Calculated properties

Compound, Symmetry, System, Functional, Remark, Result, measured
ordered MgS₀.₅Se₀.₅, P3m1, "ε_[0001] = -1%, uniaxial", DFT-PBEsol, -, lowest zone-center optical phonon frequency (negative if imaginary) 69.88 cm⁻¹; average ε_∞ 4.438, -
N₂TaW, P4/mmm, -, DFT-PBEsol, -, density of states within about 0.2 eV of the Fermi energy 0.485 states/eV per atom, -
Fe₅Ni₃, Im-3m, -, SCAN, -, calculated bandgap 0.00 eV, -
ordered Ba₀.₅Sr₀.₅HfO₃, P4/mmm, under biaxial strain of +1.6% in the (001) plane, DFT-PBE, -, cell parameter a 4.252 Å; c-axis lattice parameter 8.311 Å; density 7.493 g cm⁻³; avg. NN distance r_NN 2.271 Å; shortest O–neighbor distance in the first coordination shell 2.053 Å; longest O–X distance (X = first-shell neighbor) 2.126 Å, -
Os₂Si₂Th, I4/mmm, "ε_[001] = -1.5%, uniaxial", DFT (r2SCAN), -, cell parameter a 4.241 Å; c-axis lattice parameter 9.611 Å; density 12.85 g cm⁻³; avg. NN distance r_NN 2.565 Å; shortest Th–neighbor distance in the first coordination shell 3.205 Å; longest Th–X distance (X = first-shell neighbor) 3.538 Å, unstrained Os2Si2Th (I4/mmm): a = 4.19 Å
Al₂CoCu, P4/mmm, -, LAK, -, density of states within about 0.2 eV of the Fermi energy 0.347 states/eV per atom; ⟨v_F⟩ 5.842 10⁵ m/s; spin polarization ratio near the Fermi energy -29.51 %; maximum site-projected spin moment 0.937 μ_B, -
ordered In₀.₂₅Al₀.₇₅N, P3m1, -, GW (G₀W₀@PBEsol), -, calculated lowest direct bandgap 2.410 eV, -
GeSb2STe3, -, "sheet, +3% uniaxial strain in its plane, at right angles to a shortest lattice vector", HSE03, doubtful, ionization energy 5.38 eV, -
As₂MoRbRu, I-4m2, "ε_[110] = +0.8%, uniaxial", DFT-PBEsol, -, calculated bandgap 0.00 eV, -
wurtzite gallium antimonide, -, [1-100]–[11-20] shear strain: +3.38%, DFT-PBEsol, -, avg. NN distance r_NN 2.632 Å; shortest Sb–neighbor distance in the first coordination shell 2.632 Å; longest Sb–X distance (X = first-shell neighbor) 2.654 Å, -
titanium monosulfide, P-6m2, -, MACE-MPA-0 (machine-learned potential), -, E_f -1.44 eV per atom, TiS (P63/mmc): formation enthalpy -65 kcal/mol (298 K)
ordered In₀.₅Al₀.₅N, Pmn2₁, "(001) plane strained biaxially by +3%, remaining dimensions unchanged", DFT-PBE, -, hole conductivity effective mass (directional harmonic mean) 0.363 m0; strain-induced change in total energy 26.06 meV per atom; average of the two in-plane principal stresses (tension taken as positive) 10.12 GPa, -
silica, I4/mmm, "uniaxial strain ∥ [100]: -3%, transverse dimensions constant", HSE06@PBE, -, calculated lowest direct bandgap 7.197 eV, "unstrained SiO2 (P42/mnm): optical gap 8.75 eV (single crystal, 290 K, optical absorption threshold)"
BiLa₂MgO₆, R-3, -, PW91, -, density of states within about 0.2 eV of the Fermi energy 0.444 states/eV per atom, -
β-mercury sulfide, F-43m, -, PBE0, -, calculated lowest direct bandgap 0.538 eV, "HgS (F-43m): optical gap 0.54 eV (film, absorption edge from transmission and reflection)"
chromium nitride, P-6m2, -, PET-MAD-S 1.6 (machine-learned potential), without LO-TO splitting, ω_max(Γ) 547 cm⁻¹, "CrN (Fm-3m): highest zone-centre phonon 403 cm⁻¹ (film, 300 K, far-infrared ellipsometry)"
Ba₂NbO₆Ru, P4/mmm, -, DFT-PBEsol, -, net magnetization 0.11 μ_B/atom, -
rutile tin dioxide, -, under biaxial strain of -0.8% in the (001) plane, DFT (LDA), without LO-TO splitting, ω_max(Γ) 763 cm⁻¹, "unstrained SnO2 (rutile, P42/mnm): highest zone-centre phonon 776 cm⁻¹ (single crystal, B2g, Raman)"
Li3Cd, Fm-3m, +1.5% uniaxial strain along [111], SCAN, -, volume 18.2 Å3/atom, -
indium(I) bromide, Cmcm, "ε_[100] = +2%, uniaxial", r2SCAN+rVV10, -, strain-induced change in total energy 0.475 meV per atom; axial stress under uniaxial loading (tensile positive) 0.261 GPa, -
CuZnSe2, R3m, +1% biaxial strain in the (0001) plane, PET-OMat-S (machine-learned potential), -, volume 22.4 Å3/atom, -
Hf₂Se₈SnZr, I-42m, -, optB88-vdW, -, hole conductivity effective mass (directional harmonic mean) 0.453 m0, -
ordered Sn₀.₇₅Ge₀.₂₅O₂, C2/m, under biaxial strain of +3% in the (001) plane, DFT-PBEsol, doubtful, strain-induced change in total energy 16.61 meV per atom, -
HfZrGe4Si2O16, C2/m, -, DFT-PBEsol, -, cell parameter a 8.895 Å; b lattice parameter 5.850 Å; c-axis lattice parameter 10.05 Å; density 6.168 g cm⁻³; avg. NN distance r_NN 1.871 Å; cell angle beta (conventional cell) 116.0 °, -
Ge₃Pd₆Si₃Ti, P-6m2, -, DFT-PBEsol, -, density of states within about 0.4 eV of the Fermi energy 0.523 states/eV per atom; spin polarization ratio near the Fermi energy 5.21 %; maximum site-projected spin moment 0.512 μ_B, -
chalcopyrite zinc germanium arsenide, -, "ε_[001] = +1.5%, uniaxial", PET-OMat-S (machine-learned potential), -, lowest zone-center optical phonon frequency (negative if imaginary) 70.93 cm⁻¹, -
AgNiP2O7, Cc, -, PBE+U, -, E_f -1.98 eV per atom, -
ordered Hg₀.₅Cd₀.₅Se₀.₂₅S₀.₂₅Te₀.₅, Pmm2, under biaxial strain of +0.5% in the (001) plane, DFT (LDA), -, longest Hg–X distance (X = first-shell neighbor) 2.773 Å; strain along the (001) plane normal -0.741 %, -
AuCs₂I₆Tl, P4/mmm, -, PW91, -, density of states within about 0.2 eV of the Fermi energy 0.316 states/eV per atom, -
CNNb₂, Fd-3m, -, vdW-DF, doubtful: it includes the strain energy of another functional's geometry, E_f -0.94 eV per atom, -
ordered W₀.₅Mo₀.₅N, P3m1, at 6 GPa, revPBE, -, volume 10.2 Å3/atom, -
Ga6SbAs5, P3m1, -, MS2, -, volume 23.9 Å3/atom, -